Simulation summary

orthorhombic RuGa2 [Fddd, No. 70], at a pressure of 3 GPa; DFT-r2SCAN; volume per atom: 13.8 Å3/atom
rhombohedral ordered Ba0.5Sr0.5SeO3 [R-3, No. 148]; DFT-HSE06; volume per atom: 18.1 Å3/atom
orthorhombic Pt2CuIn [Pmmm, No. 47]; DFT-PBEsol; volume per atom: 15.2 Å3/atom
AgAuC2N2S2 [Pmn21]; HISS; volume per atom: 21.6 Å3/atom
ZnIn2TiO6 [R3], -4.5% uniaxial strain along [0001]; vdW-DF-cx; volume per atom: 11.3 Å3/atom
monoclinic TeSbI [P2_1/m, No. 11]; r2SCAN+D3(BJ); volume per atom: 37.3 Å3/atom [measured: TeSbI (C2/m): volume 34.63 Å³/atom (diffraction)]
trigonal NaLiMgS2 [P3m1, No. 156]; DFT-r2SCAN; volume per atom: 19.3 Å3/atom
tetragonal SrMg2InSn [I4mm, No. 107]; MS1; volume per atom: 28.1 Å3/atom
Ga4Te3Se3 [P1]; HISS; volume per atom: 28.5 Å3/atom
La3MoO6 [R-3]; DFT-HSE06 (remark: not the ground state); volume per atom: 16.3 Å3/atom
monoclinic Ta2W2Mo [C2/m, No. 12]; HSE03+SOC; volume per atom: 16.5 Å3/atom
HfPdGeSi [Pmn21]; r2SCAN+D3(BJ)-ATM; volume per atom: 17.2 Å3/atom
Pb2SSe2Te [P3m1]; DFT (LDA) (remark: doubtful: this method may have relaxed the cell to another structure than the given one); volume per atom: 26.3 Å3/atom
GeSb2S2Te2 [R3m]; rVV10; volume per atom: 28.4 Å3/atom
La5Nb2O12 [C2/m]; DFT-PBEsol; volume per atom: 15.2 Å3/atom
KCP [Cc]; HISS+SOC; volume per atom: 31.1 Å3/atom
orthorhombic ordered NaVBr2.5Cl0.5 [Amm2, No. 38]; DFT-r2SCAN (remark: not the ground state; doubtful: two programs disagree under PBEsol); volume per atom: 29.7 Å3/atom
Rb2AgTeH [P4/mmm]; DFT-r2SCAN; volume per atom: 30.1 Å3/atom
Mg2GeO4 [Imma]; r2SCAN+D3(BJ); volume per atom: 10.1 Å3/atom [measured: Mg2GeO4 (Fd-3m): volume 10.01 Å³/atom (diffraction)]
InGa2 [I4/mmm]; r2SCAN+SOC; volume per atom: 20.7 Å3/atom
beta-W-type Nb3In, at a pressure of 6 GPa; DFT-PBEsol; volume per atom: 17.6 Å3/atom [measured: Nb3In (Pm-3n) at ambient pressure: volume 18.64 Å³/atom (diffraction)]
orthorhombic Ba4ZrSnO8 [Cmmm, No. 65]; rigid-ion Morse (force field); volume per atom: 16.7 Å3/atom
Au2GaAlO4 [P-6m2]; DFT-PBEsol; volume per atom: 11.5 Å3/atom
trigonal LaScCu2O4 [P-3m1, No. 164]; SevenNet-l3i5+D3(BJ) (machine-learned potential); volume per atom: 15.4 Å3/atom